First-principles data

| compound | space group | case | functional | remark | result | lab value |
|---|---|---|---|---|---|---|
| zinc-blende AlP | - | - | GW (G0W0@PBE) | - | computed energy gap 2.3 eV | band gap 2.42 eV (298 K) |
| tetragonal AgSn | I4_1/amd | - | DFT (PBEsol) | without LO-TO splitting | ω_max(Γ) 132 cm⁻¹ | - |
| fluorite-type SrCl2 | - | at 4.5 GPa | DFT (PBEsol) | - | volume 25 Å³/atom | SrCl2 (Fm-3m) at ambient pressure: volume 28.23 Å³/atom (diffraction) |
| zinc-blende BAs | - | +2.4% biaxial strain in the (111) plane | DFT (PBEsol) | - | hole effective mass m_h* harmonically averaged over directions 0.246 m_e; energy relative to the unstrained structure 16.48 meV per atom; direction-averaged in-plane stress σ_ip (positive for tension) 8.044 GPa | - |